First-principles data

| compound | symmetry | case | functional | average volume per atom [Å^3/atom] | experiment |
|---|---|---|---|---|---|
| FeNbS4 | P-6m2 | spins ferromagnetic | PBE+D3(BJ) | 17.2 | - |
| zirconium mononitride | P6$_{3}$/mmc, No. 194 | -1% biaxial strain parallel to (11-20) | PET-MAD-S 1.6 (machine-learned potential) | 11.8 | unstrained ZrN (Fm-3m): volume = 11.99 Å³/atom (diffraction) |
| CuBiF4 | R-3m | at 2.5 GPa | PET-OMat-S (machine-learned potential) | 14.1 | - |
| ordered Mg$_{0.75}$Hg$_{0.25}$O | Cmmm, No. 65 | -1.5% biaxial strain parallel to (100) | PET-OMAD-S (machine-learned potential) | 10.6 | - |
| WMoS$_{3}$Te | P3m1, No. 156 | +1.5% biaxial strain parallel to (0001) | PET-OMat-S+D3(BJ) (machine-learned potential) | 19.4 | - |
| ordered Sn$_{0.5}$Ge$_{0.5}$ | P3m1, No. 156 | - | PET-OMat-S (machine-learned potential) | 30.2 | - |
| MgZn$_{2}$O$_{3}$ | P3m1, No. 156 | - | DFT (r2SCAN) | 11.8 | - |
| rock-salt niobium monocarbide | Fm-3m, No. 225 | - | WC | 11.1 | volume = 11.16 Å³/atom (diffraction) |
| KLaRuO4 | I4mm | - | revPBE | 14.1 | - |
| V$_{9}$Co$_{3}$InGa$_{3}$ | Pm, No. 6 | - | DFT (PBE) | 13.4 | - |
| trigonal tellurium | - | +0.5% biaxial strain parallel to (0001) | PET-MAD-S 1.6 (machine-learned potential) | 36.7 | unstrained Te (P3121): volume = 33.99 Å³/atom (diffraction) |
| W$_{2}$Mo$_{2}$SSe$_{7}$ | P3m1, No. 156 | - | PBE+D3(BJ) | 19.5 | - |